Computed values

formula; space group; method; K_0 [GPa]; experimental value
tetragonal Mg5InAs; P4/mmm; r2SCAN+rVV10; 46; -
rhombohedral BaThP2; R-3m; r²SCAN; 67; -
cubic BaSrMgMoO6; F-43m; PBEsol; 137; -
NiPt2O6; C2/c; r2SCAN+U; 106; -
monoclinic Se8S; C2; r2SCAN+rVV10; 20; -
stoiberite (Cu5V2O10); -; r2SCAN+U; 53; -
chalcopyrite magnesium silicon nitride; -; r²SCAN; 188; MgSiN2 (Pna21): bulk modulus = 184 GPa (powder)
orthorhombic LaWB4; Pbam; PBEsol; 213; -